DFT results

When ordered Ga1.5Al0.5O3 (Cm, monoclinic) (-3.6% [010] uniaxial strain, lateral dimensions fixed) is calculated with GGA-PBE, the theoretical smallest direct gap is 2.927 eV. When Ga1.5Al0.5O3 (alloy, monoclinic beta, C2/m) is measured, the band gap is 5.15 eV (film, XPS energy loss onset).

When MnFe2Ni3 (P2/m) (-0.75% biaxial strain in the (001) plane) is calculated with SevenNet-l3i5 (machine-learned potential), the volume is 11.2 Å³/atom.

We ran PBE+D3(BJ) on ordered Hf0.75Zr0.25Se2 (P2/m, monoclinic) (+1.5% (100) biaxial strain) and found that its longest distance from Se to its first shell of neighbours is 2.696 Å and its strain normal to the (100) plane is -0.606 %.

We ran HSE06@PBE on Ga2CS (P3m1) (+2.4% biaxial strain in the (10-10) plane) and found that its theoretical band gap is 1.80 eV.

When ordered Ta0.5Nb1.5AsBi (Pmm2, orthorhombic) is calculated with PET-OMat-S (machine-learned potential) (remark: without LO-TO splitting), the top optical phonon is 242 cm-1.

We ran AM05 on MgCoO2 (Pmn21, orthorhombic) (+1% (010) biaxial strain) and found that its largest spin moment on one atom is 2.492 μB.

We ran SevenNet-l3i5 (machine-learned potential) on AuCuCl2 (P4/mmm, tetragonal) (remark: doubtful: it relaxed to a cell whose proportions differ from the given one's by over 8%; without LO-TO splitting) and found that its top optical phonon is 366 cm-1.

We ran PBE0@PBE on SrAl2SnO6 (I-42m) (at 6 GPa) and found that its theoretical smallest direct gap is 3.233 eV.

We ran r2SCAN+rVV10 on TaVO5 (P21/m, monoclinic) (at a pressure of 3 GPa) and found that its hole mass (harmonic mean over directions) is 2.395 m_e.

We ran GGA-PBE on PdCd3 (Pm-3m, cubic) (at the lattice parameters of PdAu3) (remark: doubtful) and found that its density of states within about 0.2 eV of the Fermi level is 0.295 states/eV per atom.

We ran GGA-PBE on delta-Pd2Al3 (P-3m1, trigonal) (-1.5% (11-20) biaxial strain) and found that its density of states within about 0.2 eV of the Fermi level is 0.232 states/eV per atom.

When body-centered cubic Ag is calculated with rev-vdW-DF2, the volume is 17.7 Å³/atom. When Ag (Fm-3m) is measured, the volume is 17.05 Å³/atom (293 K, diffraction).

When a sheet of VNbS4 (uniaxial strain εxx = -2%, x ∥ shortest lattice vector) is calculated with GGA-PBE, the work function is 5.95 eV.

When ZnAl2 (P-3m1, trigonal) (-3% biaxial strain parallel to (0001), zero out-of-plane strain) is calculated with GGA-PBE (remark: doubtful: the k-mesh, or the interpolation on it, may be too coarse; without LO-TO splitting), the top optical phonon is 282 cm-1.

When La2RuScO6 (I4/m, tetragonal) is calculated with GGA-PBE, the density of states within about 0.2 eV of the Fermi level is 0.414 states/eV per atom, the spin polarisation near the Fermi level is -96.66 % and the largest spin moment on one atom is 0.816 μB.

We ran r²SCAN on TiSiO4 (P2) and found that its shortest distance from O to its first shell of neighbours is 1.616 Å and its longest distance from O to its first shell of neighbours is 1.818 Å.

When MgCd2S3 (P63mc, hexagonal) is calculated with HSE06@PBE, the theoretical smallest direct gap is 2.496 eV.

When K4Cd2CS2 (P4/mmm, tetragonal) is calculated with GGA-PBE, the lattice constant a is 5.005 Å, the lattice constant c is 10.09 Å, the density is 3.005 g/cm³, the mean distance to the nearest neighbour is 2.894 Å, the shortest distance from S to its first shell of neighbours is 3.083 Å and the longest distance from S to its first shell of neighbours is 3.103 Å.

When KCuO (P63/mmc, hexagonal) is calculated with GGA-PBEsol, the volume is 15.3 Å³/atom. Measurements on KCuO (I-4m2) find a volume of 19.82 Å³/atom (diffraction).

When InGa3Se4 (Cm) is calculated with PBE+D3(BJ), the lattice constant a is 16.27 Å, the lattice constant b is 3.838 Å, the lattice constant c is 6.656 Å, the density is 5.165 g/cm³, the mean distance to the nearest neighbour is 2.497 Å and the β of the conventional cell is 98.00 °.

When Fe4Co (Fmmm, orthorhombic) (+1% (001) biaxial strain) is calculated with GGA-PBEsol, the spin polarisation near the Fermi level is 4.69 %, the largest spin moment on one atom is 2.503 μB, the energy relative to the unstrained cell is 2.420 meV/atom and the mean in-plane stress, positive in tension is 3.374 GPa.

We ran GGA-PBEsol on a sheet of SnZnSSe (+1% uniaxial strain in its plane, at right angles to a shortest lattice vector) and found that its energy relative to the unstrained cell is 0.032 meV/atom and its uniaxial stress, positive in tension is 0.065 N/m.

We ran MACE-MPA-0 (machine-learned potential) on BaSrSnTiO6 (Pmmm, orthorhombic) and found that its shear modulus (Hill average) is 88.21 GPa, its Young's modulus (Hill average) is 220.9 GPa, its Poisson's ratio (Hill average) is 0.252, its longitudinal speed of sound in a polycrystal is 6.642 km/s, its transverse speed of sound in a polycrystal is 3.823 km/s and its elastic Debye temperature is 532.0 K.

We ran r²SCAN on cinnabar HgTe (at a pressure of 2 GPa) and found that its volume is 30.1 Å³/atom. In experiments on HgTe (F-43m) at ambient pressure, the volume is 33.85 Å³/atom (diffraction).

When Ca2ZnN2 (I4/mmm, tetragonal) is calculated with GW (G0W0@PBEsol), the theoretical band gap is 1.59 eV. When it is measured, the band gap is 1.6 eV (crystalline Ca2ZnN2, powder).

We ran GGA-PBEsol on a sheet of GaTe (remark: doubtful) and found that its hole mass (harmonic mean over directions) is 2.271 m_e.

When ordered Sn0.25Si0.75O2 (Pmmm, orthorhombic) (-2% (001) biaxial strain) is calculated with GGA-PBEsol, the mean electron mass is 0.39 m_e.

When a sheet of ordered TiS1.5Se0.5 is calculated with GGA-PBE, the work function is 5.60 eV.

We ran GGA-PBE on HfMoCN (P3m1, trigonal) and found that its lattice constant a is 3.025 Å, its lattice constant c is 5.565 Å, its density is 11.31 g/cm³, its mean distance to the nearest neighbour is 2.202 Å, its shortest distance from N to its first shell of neighbours is 2.205 Å and its longest distance from N to its first shell of neighbours is 2.292 Å.

When B2AlAsSb2 (P3m1, trigonal) is calculated with HSE, the theoretical smallest direct gap is 2.029 eV.

When Al (Fm-3m) is calculated with PBE+D3(BJ), the volume is 15.7 Å³/atom. When it is measured, the volume is 16.60 Å³/atom (diffraction).

We ran PET-OMat-S (machine-learned potential) on sinoite (Si2N2O) (uniaxially strained by +1% along [100]) and found that its volume is 12.2 Å³/atom. When unstrained Si2N2O (Cmc21) is measured, the volume is 11.70 Å³/atom (diffraction).